DFT results

crystal  space group  system  theory  volume per atom [Å3/atom]  expt.
AlSr2NbO6  P4/mmm  P4/mmm order with 33% unlike pairs  PBEsol  12.0  -
GeP2  Pa-3  -  r²SCAN  17.6  -
Sc5OsPd4  P4/mmm  -  HSE06  17.6  -
Mg3GaSn4  Pmmm  +1% biaxial strain in the (001) plane  r²SCAN  23.4  -
KB2AsO6  R-3  -  r²SCAN  11.5  -
In2Ga2PAs3  Cmm2  -  PET-MAD-S 1.6 (machine-learned potential)  24.9  -
Ta2NbB6  R-3m  -  PET-OMat-S (machine-learned potential)  9.3  -
AuInS2  Pna21  -  PBEsol  23.7  -
SrCaO2  R-3m  +2% biaxial strain parallel to (0001)  PBEsol  15.6  -
cubic GeSe  -  -  MACE-MPA-0 (machine-learned potential)  22.7  GeSe (Pnma): volume 22.57 Å³/atom (diffraction)
PtPdNi2SiGe3  Pm  -2.4% uniaxial strain along [001]  r²SCAN  14.4  -
Co5Pd  P4/mmm  +3% biaxial strain parallel to (110)  EAM (force field)  12.1  -
Ti6ZnSn  P4/mmm  +0.75% biaxial strain parallel to (001)  PET-MAD-S 1.6 (machine-learned potential)  17.1  -
YLuO3  Pnma  -  r²SCAN  13.5  -
Sc4BSb2  I4/mmm  -1% biaxial strain parallel to (100)  r²SCAN  21.6  -
Sc2S2Se  Immm  -  PBEsol  22.0  -
C7H8O2Te  P-1  -0.75% strain applied along the [010] axis  rVV10  10.5  -
Zr2Hf2S7Se  Cm  at a pressure of 4 GPa  HSE06  21.9  -
C2F4  P21/c  -  PET-MAD-S 1.6+D3(BJ) (machine-learned potential)  11.9  -
CaPd4O8  R-3m  -1.5% biaxial strain parallel to (0001)  PBEsol  13.7  -
YScGaN3  Imm2  at a pressure of 7.5 GPa  PET-MAD-S 1.6+D3(BJ) (machine-learned potential)  11.4  -
Al7PSb6  I-4m2  +1% strain applied along the [100] axis  r²SCAN  28.2  -
Fe4Co3PdB4  Amm2  -  PBEsol  8.9  -
MnAl  Pm-3m  -  PBEsol  12.4  -